Calculated properties

When XeC2O4F2 [C2/m] is calculated with rVV10 (remark: without LO-TO splitting), the top optical phonon is 2280 cm-1.

We ran MACE-MPA-0 (machine-learned potential) on CuMoHf₆ [Pmmm] (remark: without LO-TO splitting) and found that its top optical phonon is 137 cm-1.

When CrIr2Ge [Fm-3m] is calculated with PET-OMat-S (machine-learned potential) (remark: without LO-TO splitting), the top optical phonon is 237 cm-1.

When AlInPAs [Pmm2] (under uniaxial strain of +3% in the [001] direction) is calculated with DFT (PBEsol) (remark: without LO-TO splitting), the top optical phonon is 392 cm-1.

We ran PET-MAD-S 1.6 (machine-learned potential) on HgZn6Se7 [R3m] (remark: without LO-TO splitting) and found that its top optical phonon is 239 cm-1.

When PbGeO₄ [Cmmm] is calculated with SevenNet-0 (machine-learned potential) (remark: without LO-TO splitting), the top optical phonon is 668 cm-1.

When Pt₃Ta [I4/mmm] is calculated with r2SCAN meta-GGA (remark: without LO-TO splitting), the top optical phonon is 180 cm-1.

When UCs₂O₂Cl₄ [C2/m] ((010) in-plane biaxial strain of +4.5%) is calculated with r2SCAN meta-GGA (remark: without LO-TO splitting), the top optical phonon is 905 cm-1. As measured, unstrained UCs2O2Cl4 (C2/m) has a highest zone-centre phonon of 922 cm⁻¹ (infrared spectroscopy).